{"formula": "Mn6CuBi6", "sg": "P-62m", "xc": "r²SCAN", "largest atom-resolved magnetic moment [Bohr magnetons]": 4.12, "magnetic polarization J [T]": 0.93, "abs(P(E_F)) [%]": 13, "energy gain of the FM state over the most stable alternative spin configuration [meV per magnetic atom]": 81}
{"formula": "LiBO2", "sg": "P-4m2", "xc": "HSE", "V/N [Å³ per atom]": 7.0, "lab value": "LiBO2 (P21/c): volume = 9.26 Å³/atom (diffraction)"}
{"formula": "NaPrSe2", "sg": "R-3m", "xc": "GW (G0W0 from r²SCAN)", "remark": "4f levels left out", "theoretical band gap [eV]": 3.32}
{"formula": "Rb2AgGaI6", "sg": "P21/c", "xc": "HSE", "theoretical band gap [eV]": 1.01}
{"formula": "Ni4AlB4", "sg": "Immm", "xc": "GGA-PBE", "ρ [g/cm3]": 6.39, "formation energy with respect to competing phases [meV per atom]": 84, "cohesive energy [eV atom⁻¹]": 5.50, "density of states at the Fermi level [per eV per atom]": 0.27}
{"formula": "wurtzite-stannite Cu2ZnGeS4", "sg": "Pmn21", "xc": "GGA-PBE", "magnetic moment per atom [μB/atom]": 0.00}
{"formula": "Fr2CdNiF6", "sg": "R-3m", "xc": "r²SCAN+U", "shear modulus [GPa]": 26, "Young's modulus [GPa]": 67}
{"formula": "NaCoSnO4", "sg": "P4122", "xc": "r²SCAN", "V/N [Å³ per atom]": 11.6}